| compound | space group | system | theory | remark | result | experimental value |
|---|---|---|---|---|---|---|
| Au7In3 | P-3c1 | Cu substituting for Au (next to 7 Au and 3 In), 1 in 42 | r2SCAN | - | lattice parameter along the a axis 12.38 Å; cell parameter along the c axis 8.632 Å; ⟨dNN⟩ (dopant site, 10-fold coordination) 2.833 Å; relative change in volume per atom -0.413 % | - |
| MgZrIrCo | F-43m | Pt substituting for Co, 1 in 8 | r2SCAN | doubtful | net magnetic moment of the simulation cell (spin only) 2.391 μ_B | - |
| Ti3NbSi2 | Fmm2 | - | HSE06 | - | DOS within ~0.4 eV of EF 0.411 states/eV per atom | - |
| platinum disulfide (PtS2) | Fd-3m | neutral Pt vacancy defect, 24-atom supercell | HSE06 | doubtful: the cell, or its vacuum, may be too small for this result | average displacement of first-nearest-neighbor atoms away from the defect site 0.154 Å; maximum atomic displacement in the host lattice 1.025 Å | - |
| chalcopyrite silver aluminum selenide | I-42d | vanadium at the Ag position, 25% V doping | PBEsol+U | - | calculated widest band gap in the vicinity of the Fermi level 0.509 eV; calculated energy gap between occupied and unoccupied states 0.000 eV | undoped AgAlSe2 (I-42d): band gap = 2.55 eV |
| monoclinic double perovskite MgLa2HfO6 | - | N at the O position (site 1 of 3), substituted fraction x = 1/24 | r²SCAN+rVV10 | - | net magnetic moment of the simulation cell (spin only) 1 μ_B; largest local magnetic moment (spin contribution) 0.692 μ_B | - |
| Ba2SrNBi | P2/m | Sn at the Bi position, substituted fraction x = 1/6 | PBE0 | - | net magnetic moment of the simulation cell (spin only) 1 μ_B; largest local magnetic moment (spin contribution) 0.366 μ_B | - |
| Sc3MnS6 | R3 | Pb at the Sc position (site 1 of 3), substituted fraction x = 1/9 | r2SCAN | - | lattice parameter along the a axis 6.419 Å; cell parameter along the c axis 17.41 Å; ⟨dNN⟩ (dopant site, 6-fold coordination) 2.863 Å; relative change in volume per atom 1.686 % | - |
| TaNiCu(11-20) | P-6m2 | thickness t = 10.3 Å | rMS-RPBEl | - | DOS within ~0.2 eV of EF 0.894 states/eV per atom | - |
| TaV2Ru | F-43m | (110) surface, 6.5 Å film | r2SCAN | - | average nearest-neighbour interatomic distance 2.580 Å; slab thickness between the outermost nuclei 4.377 Å; minimum interatomic distance 2.520 Å | - |
| Y2IrSi2 | P4/mbm | (100) surface, 6.4 Å film | r2SCAN | - | average nearest-neighbour interatomic distance 2.644 Å; slab thickness between the outermost nuclei 5.302 Å; minimum interatomic distance 2.439 Å | - |
| Ga5Al2As2Sb5 | P1 | Ge substituting for Sb (site 1 of 5), 1 in 10 | EV93 | - | calculated widest band gap in the vicinity of the Fermi level 0.421 eV; calculated energy gap between occupied and unoccupied states 0.000 eV | - |
| Cs2CdPb | Cmcm | - | MACE-MPA-0 (machine-learned potential) | doubtful: it relaxed to a cell whose proportions differ from the given one's by over 8% | formation energy from the elements -0.14 eV/atom | - |
| LaAu3Al3(0 1 0) | Pmmn | thickness t = 10.6 Å | PET-OMat-S (machine-learned potential) | - | γ_surf 1.10 J/m2 | - |
| TaCoNi(1 0 0) | I4mm | thickness t = 4.7 Å | PBEsol | - | spin polarization ratio near the Fermi energy -34.94 %; largest local magnetic moment (spin contribution) 1.089 μ_B | - |
| FeCo4Ga3 | P4/mmm | Os substituting for Fe, 1 in 4 | PBEsol | doubtful | ΔE_sub 1.30 eV | - |